First-principles data

| crystal | symmetry | case | theory | remark | result | experiment |
|---|---|---|---|---|---|---|
| trigonal As1 Br1 Cu2 | No. 156 | +3% uniaxial strain parallel to [11-20] | SevenNet-0 (machine-learned potential) | - | atomic volume 21 Å3/atom | - |
| tetragonal barium titanium germanide (BaTiGe) | No. 129 | ε_biax = +0.8% in the (001) plane | r²SCAN | - | computed bandgap 0.0 eV | - |
| hexagonal vanadium carbide (VC2) | No. 191 | at the lattice parameters of VB2 | r²SCAN | doubtful | Fermi velocity averaged over the Fermi surface 4.644 10⁵ m/s | - |
| cubic intermetallic Eu2HgCd | No. 225 | at the lattice parameters of Eu2HgIn | LDA | - | net magnetization 3.6 μB/atom | - |
| monoclinic cadmium zinc telluride (Cd2ZnTe3) | No. 8 | -1% uniaxial strain parallel to [001] | PET-MAD-S 1.6 (machine-learned potential) | - | atomic volume 33 Å3/atom | - |
| trigonal Al1 B2 N4 Sc1 | No. 156 | - | HSEsol | - | computed E_g^dir 3.056 eV | - |
| cubic intermetallic AgCuAuSn | No. 216 | - | PET-OMat-S (machine-learned potential) | without LO-TO splitting | ω_max(Γ) 126 1/cm | - |
| tetragonal Cu2 O1 Se1 | No. 115 | under +6.75% shear between [100] and [001] | r²SCAN | - | near-Fermi-level density of states (DOS, window half-width ≈ 0.2 eV) 0.435 states/eV per atom; Fermi velocity averaged over the Fermi surface 4.567 10⁵ m/s | - |
| monoclinic Bi1 Sb1 Se3 | No. 9 | ε_biax = +2% in the (100) plane | r²SCAN | - | computed bandgap 1.1 eV | - |
| orthorhombic barium titanium oxide | - | ε_biax = +1% in the (100) plane | PBEsol | - | maximum first-shell O–neighbour separation r_max 1.978 Å; strain component in the direction normal to (100) -0.660 % | - |
| tetragonal intermetallic Mn2FeNi | No. 123 | -0.75% uniaxial strain parallel to [110] | PBE | - | computed bandgap 0.0 eV | - |
| orthorhombic hafnium zirconium oxide (HfZr3O8) | No. 71 | - | MACE-MPA-0+D3(BJ) (machine-learned potential) | - | atomic volume 13 Å3/atom | - |
| tetragonal intermetallic Ti2NiCu | No. 123 | - | PBEsol | - | atomic volume 14 Å3/atom | - |
| CaH2O2 | P-3m1 | +0.75% biaxial strain in the (0001) plane | PBE+D3(BJ) | - | total (electronic + ionic) dielectric constant 10 | - |
| monoclinic potassium titanium chromium oxide (K6TiCrO7) | No. 7 | - | PBE+U | - | maximum local spin moment 1.950 Bohr magnetons | - |
| rhombohedral Mg1 S1 Se1 Zn1 | No. 160 | - | PET-MAD-S 1.6 (machine-learned potential) | without LO-TO splitting | ω_max(Γ) 345 1/cm | - |
| tetragonal cadmium tin oxide (CdSnO2) | No. 99 | - | SevenNet-0+D3(BJ) (machine-learned potential) | - | atomic volume 16 Å3/atom | - |
| hexagonal Re1 S2 Se2 W1 | No. 187 | under 2 GPa pressure | optB88-vdW | - | net magnetization 0.1 μB/atom | - |
| tetragonal calcium strontium oxide (CaSrO4) | No. 97 | [001] axis strained by +3%, remaining dimensions unchanged | PBEsol | without LO-TO splitting | ω_max(Γ) 861 1/cm | - |
| orthorhombic intermetallic MnFe4Co2 | No. 42 | - | MACE-MPA-0 (machine-learned potential) | - | isotropic shear modulus μ (Hill approximation) 82.92 GPa; Hill-averaged Young's modulus 214.8 GPa | - |
| tetragonal strontium titanium ruthenium oxide (Sr2TiRuO6) | No. 127 | ε_biax = -1% in the (001) plane | SevenNet-l3i5 (machine-learned potential) | - | E(ε) − E(0) 2.074 meV/atom; average in-plane stress (σ_xx + σ_yy)/2 (tensile > 0) -2.710 GPa | - |
| hexagonal Ba1 Hf1 O9 Si3 | No. 188 | - | BLYP | - | atomic volume 15 Å3/atom | volume = 14.20 Å³/atom (diffraction) |
| Ba4SbNbS8 | C2/m | - | vdW-DF-C09 | doubtful: the average over energy may be far from the value at the Fermi level itself, and can even change the other way | near-Fermi-level density of states (DOS, window half-width ≈ 0.4 eV) 0.186 states/eV per atom | - |
| tetragonal La2 Mo1 S2 Sb1 | No. 115 | - | MACE-MPA-0 (machine-learned potential) | - | C11 107.0 GPa; C12 83.29 GPa; C13 44.75 GPa; C33 132.0 GPa; C44 -1.27 GPa | - |